Computed values

According to rigid-ion Morse (force field), GeSiO4 (space group #14) ((010) plane strained biaxially by +2.4%) has a volume of 9.1 Å³ per atom.

According to PBE+D3, bismuth bromide (BiBr3) (space group #162) has a volume of 35.6 Å³ per atom. Experiment gives BiBr3 (C2/m) a volume of 36.37 Å³/atom (diffraction).

At the r²SCAN+SOC level, Hf3AlC2 MAX phase (space group P63/mmc) shows a volume of 15.2 Å³ per atom.

At the CHGNet 0.3.0 (machine-learned potential) level, BiAlSr2O6 (space group #225) shows a volume of 13.1 Å³ per atom.